Simulation summary

formula, symmetry, theory, volume [Å³/atom], experiment
SnGe2O6, C2/c, PET-MAD-S 1.6 (machine-learned potential), 13.2, -
VMnAs, P4/nmm, MACE-MPA-0 (machine-learned potential), 13.5, volume = 14.97 Å³/atom (diffraction)